First-principles data

VSbO5 (space group C2/c); derived from HSE06, and from the study of self-trapping (r2SCAN+rVV10, with the carrier's self-interaction removed), with any spin-orbit correction; theoretical bandgap with any SOC correction, minus the depth of the electron polaron level 2.84 eV
V-Re compound V2Re (space group P-3m1); r2SCAN meta-GGA; density 11.73 g/cm3; ΔE vs. competing phases 19 meV/atom; atomisation energy per atom 5.94 eV per atom; density of states at the Fermi level 0.54 per eV per atom
Sc-Ni-Cu compound ScNiCu2 (space group Pmmn), (101) surface plane, non-spin-polarized; r2SCAN meta-GGA; specific surface energy 1.75 J m-2
monoclinic aluminum niobate; r2SCAN meta-GGA; K0 193 GPa
Fe6SiSb3 (space group P6_3/m); r2SCAN meta-GGA; density 7.12 g/cm3; ΔE vs. competing phases 133 meV/atom; atomisation energy per atom 3.99 eV per atom; density of states at the Fermi level 0.47 per eV per atom
ReW7CuSr23O48 (space group P1); the Bethe-Salpeter equation (on r2SCAN's bands); Eb^BSE (lowest singlet exciton) 0.574 eV; exciton singlet–triplet splitting 0.700 meV
rubidium copper tantalum telluride (RbCu2TaTe4) (space group Ama2); r2SCAN+rVV10; K0 24 GPa
TlGa25SbAs25 (space group R3); r2SCAN meta-GGA; electron Fröhlich coupling constant α 0.050; Eb of the large electron polaron 1.7 meV; effective mass of the large electron polaron 0.046 m₀; dimensionless Fröhlich parameter α (holes) 0.15; Fröhlich polaron binding energy for holes 4.9 meV; phonon-renormalized hole mass (Fröhlich polaron) 0.407 m₀
CrZr31O15N33 (space group P1); r2SCAN meta-GGA; theoretical smallest direct band-gap energy Eg,dir 0.69 eV
yttrium copper sulfide (YCuS2) (space group C2/m); r2SCAN+rVV10; volume 20.0 A^3/atom [lab value: YCuS2 (Pnma): volume = 21.06 Å³/atom (diffraction)]
Rb6MnW2O12 (space group C2/m); r2SCAN+U; volume 19.9 A^3/atom
V2SiO5 (space group Fddd); r2SCAN+U; shear elastic modulus 73 GPa; Young's modulus 195 GPa
Y7Sb3Se6 (space group P-31m); r2SCAN+rVV10; shear elastic modulus 33 GPa; Young's modulus 80 GPa
GeSi (space group R-3m); r2SCAN meta-GGA; density 3.92 g/cm3; ΔE vs. competing phases 9 meV/atom; atomisation energy per atom 4.26 eV per atom
CuAu5In (space group P21/m), (10-2) surface; r2SCAN meta-GGA; specific surface energy 0.79 J m-2
potassium copper phosphide (K3Cu3P2) (space group R-3m); HSE06 hybrid DFT; theoretical smallest direct band-gap energy Eg,dir 2.09 eV